{"compound": "Ge3Si", "space_group": "P3m1", "system": "biaxial ε_∥ = -1.5%, (0001) plane", "method": "DFT (r2SCAN)", "lowest optical-branch frequency at the BZ center (negative for an imaginary mode) [1/cm]": 52.90}
{"compound": "SnGeS4", "space_group": "I-4", "system": "uniaxial strain ∥ [100]: +1.6%", "method": "DFT (PBE)", "theoretical VBM–CBM gap [eV]": 2.1}
{"compound": "TiAl2", "space_group": "Cmmm", "method": "DFT (PBEsol)", "atomic volume [Å³ per atom]": 16, "experiment": "volume = 16.09 Å³/atom (diffraction)"}
{"compound": "Nb5Ge3", "space_group": "I4/mcm", "system": "-1.5% biaxial strain in the (110) plane", "method": "DFT (PBE)", "density of states within about 0.4 eV of the Fermi energy [states/eV per atom]": 0.443, "E_strained − E_unstrained [meV atom⁻¹]": 8.788, "average of the two in-plane principal stresses (tension taken as positive) [GPa]": -5.454}
{"compound": "LaYCu2O4", "space_group": "C2/m", "method": "DFT (PBE)", "m_h* (harmonic average over directions) [m_0]": 2.012}
{"compound": "Fe2SeTe", "space_group": "Pmmn", "system": "uniaxial strain ∥ [001]: -2.4%", "method": "DFT (PBE)", "density of states within about 0.2 eV of the Fermi energy [states/eV per atom]": 0.967, "spin polarization near E_F [%]": -17.01, "largest local magnetic moment (spin contribution) [μB]": 1.500}
{"compound": "SnSi3C4", "space_group": "P-43m", "system": "biaxial ε_∥ = +0.5%, (111) plane", "method": "DFT (PBE)", "theoretical VBM–CBM gap [eV]": 1.7}
{"compound": "Sr2HfTiO6", "space_group": "Pmm2", "system": "under biaxial strain of +2.4% in the (001) plane, other dimensions fixed", "method": "SevenNet-0 (machine-learned potential)", "E_strained − E_unstrained [meV atom⁻¹]": 17.18, "average of the two in-plane principal stresses (tension taken as positive) [GPa]": 8.113}
{"compound": "cubic PbTiO3", "space_group": "Pm-3m", "method": "DFT (PBEsol)", "atomic volume [Å³ per atom]": 12, "experiment": "PbTiO3 (P4mm): volume = 12.67 Å³/atom (158 K, diffraction)"}
{"compound": "Ca2Sb", "space_group": "I4/mmm", "method": "PET-OMAD-S (machine-learned potential)", "elastic stiffness constant C44 [GPa]": 23.35, "Voigt-Reuss-Hill Poisson ratio ν_VRH": 0.201, "polycrystalline P-wave velocity [km/s]": 4.409, "aggregate shear-wave velocity V_S [km/s]": 2.696, "Debye characteristic temperature from elastic data [K]": 283.9}
{"compound": "Mg2TiSiO6", "space_group": "R3", "system": "P = 9 GPa", "method": "DFT (PBE)", "remark": "without LO-TO splitting", "ω_max(Γ) [1/cm]": 743}
{"compound": "AlSb", "space_group": "F-43m", "system": "+0.5% uniaxial strain along [111]", "method": "GW (G0W0@PBE)", "remark": "doubtful: the k-points may have missed a band edge, or a crossing of bands", "theoretical VBM–CBM gap [eV]": 1.7, "experiment": "unstrained AlSb (F-43m): band gap = 1.6 eV"}
{"compound": "Ba2ZrSnO6", "space_group": "P4/mmm", "system": "biaxial ε_∥ = +2.4%, (001) plane", "method": "DFT (PBEsol)", "static dielectric constant ε_0": 50}
{"compound": "Ga4Sb3N", "space_group": "P-43m", "method": "SevenNet-l3i5 (machine-learned potential)", "atomic volume [Å³ per atom]": 24}
{"compound": "SnCuO2", "system": "ultrathin sheet, +4.5% in-plane uniaxial strain perpendicular to the shortest lattice vector, other dimensions fixed", "method": "SevenNet-l3i5 (machine-learned potential)", "E_strained − E_unstrained [meV atom⁻¹]": 13.55, "uniaxial membrane stress (negative in compression) [N/m]": 2.498}
{"compound": "C15 ScAl2", "space_group": "Fd-3m", "system": "under biaxial strain of +4.5% in the (001) plane, other dimensions fixed", "method": "WC", "remark": "without LO-TO splitting", "ω_max(Γ) [1/cm]": 420}
{"compound": "simple cubic arsenic", "method": "rSCAN", "atomic volume [Å³ per atom]": 20, "experiment": "As (R-3m): volume = 21.53 Å³/atom (diffraction)"}
{"compound": "NiPt", "space_group": "Pm-3m", "method": "DFT (PBE)", "enthalpy of formation [eV/atom]": 0.0, "experiment": "NiPt (P4/mmm): formation enthalpy = -19 kJ/mol, or -0.096 eV/atom (298 K, calorimetry)"}
{"compound": "NiCu2Al5", "space_group": "Pmm2", "method": "PET-OMat-S (machine-learned potential)", "remark": "without LO-TO splitting", "ω_max(Γ) [1/cm]": 353}
{"compound": "Ge2ZrTiO8", "space_group": "P2", "system": "+1.5% biaxial strain in the (001) plane", "method": "mBJ", "remark": "doubtful: the run may have ended in a false, metastable or unconverged electronic or spin state", "theoretical VBM–CBM gap [eV]": 3.6}
{"compound": "GeSiN2O", "space_group": "Cc", "system": "biaxial ε_∥ = +3%, (010) plane", "method": "DFT (LDA)", "theoretical VBM–CBM gap [eV]": 3.4}
{"compound": "B2 ZrRu", "method": "DFT (PBEsol)", "bulk modulus B_0 [GPa]": 202}
{"compound": "MgHg3ZnTe5", "space_group": "Imm2", "system": "biaxial ε_∥ = +0.75%, (100) plane", "method": "DFT (PBEsol)", "unit cell dimension a [Å]": 4.513, "cell parameter along the b axis [Å]": 4.578, "lattice constant c [Å]": 32.16, "mass per unit volume [g/cm3]": 6.645, "average nearest-neighbour interatomic distance [Å]": 2.765, "shortest Zn–X distance (X in the first shell) [Å]": 2.668}
{"compound": "Hf2ZrGeO8", "space_group": "Pmm2", "method": "DFT (PBE)", "theoretical VBM–CBM gap [eV]": 1.0}
{"compound": "GaAl2As3", "space_group": "P3m1", "method": "DFT (LDA)", "atomic volume [Å³ per atom]": 22}
{"compound": "LiOH (anhydrous lithium hydroxide)", "space_group": "P4/nmm", "system": "uniaxial strain ∥ [100]: +1.5%", "method": "PBE+D3(BJ)", "static dielectric constant ε_0": 7}
{"compound": "Sr2ScNbO6", "space_group": "P4/mmm", "method": "MACE-MPA-0+D3(BJ) (machine-learned potential)", "enthalpy of formation [eV/atom]": -3.3}
{"compound": "CdZnS2", "space_group": "P-4m2", "method": "Stillinger-Weber (force field)", "structural energy difference relative to the P3m1 form [meV atom⁻¹]": -6.84}
{"compound": "LiTiO2", "space_group": "I41/amd", "method": "CHGNet 0.3.0 (machine-learned potential)", "atomic volume [Å³ per atom]": 9}
{"compound": "SnSi4Ge5", "space_group": "I-4m2", "method": "DFT (PBE)", "theoretical minimum direct band gap [eV]": 0.282}
{"compound": "rhombohedral LaGaO3", "space_group": "R-3c", "method": "DFT (PBE)", "atomic volume [Å³ per atom]": 12, "experiment": "volume = 11.91 Å³/atom (diffraction)"}
{"compound": "SnGe", "space_group": "P6_3mc", "system": "uniaxial strain ∥ [0001]: -1.2%", "method": "MACE-MPA-0 (machine-learned potential)", "atomic volume [Å³ per atom]": 28}